How well do first-principles methods describe Ba4Ga4SnSe12 (P-421c)?

Volume
- calculated, PBE: 30.23 Å³/atom
- calculated, HSE06: 29.66 Å³/atom
- calculated, r²SCAN0: 29.3 Å³/atom
- calculated, B3LYP: 31.46 Å³/atom
- calculated, r²SCAN: 29.55 Å³/atom
- calculated, PBE0: 29.6 Å³/atom
- calculated, LDA: 27.26 Å³/atom
- calculated, PBEsol: 28.31 Å³/atom
- calculated, HSEsol: 28.44 Å³/atom
- calculated, r²SCANh: 29.46 Å³/atom
- calculated, rVV10: 30.03 Å³/atom
- calculated, LAK: 30.78 Å³/atom
- calculated, revPBE: 31.49 Å³/atom
- calculated, SCAN: 29.36 Å³/atom
- expt.: 28.69 Å³/atom (153 K, diffraction)

Lattice constant c
- calculated, vdW-DF2: 6.709 Å
- calculated, PBE0: 6.528 Å
- calculated, PBE: 6.549 Å
- calculated, LDA: 6.333 Å
- calculated, HSE06: 6.515 Å
- calculated, r²SCAN: 6.538 Å
- calculated, RPBE: 6.667 Å
- calculated, r²SCAN+D4: 6.5 Å
- calculated, r²SCAN+rVV10: 6.487 Å
- calculated, r²SCAN+D3: 6.489 Å
- calculated, PBEsol: 6.409 Å
- calculated, BEEF-vdW: 6.605 Å
- calculated, LAK: 6.627 Å
- calculated, HSEsol: 6.443 Å
- expt.: 6.51 Å (153 K, diffraction)
- expt.: 6.51 Å (tetragonal)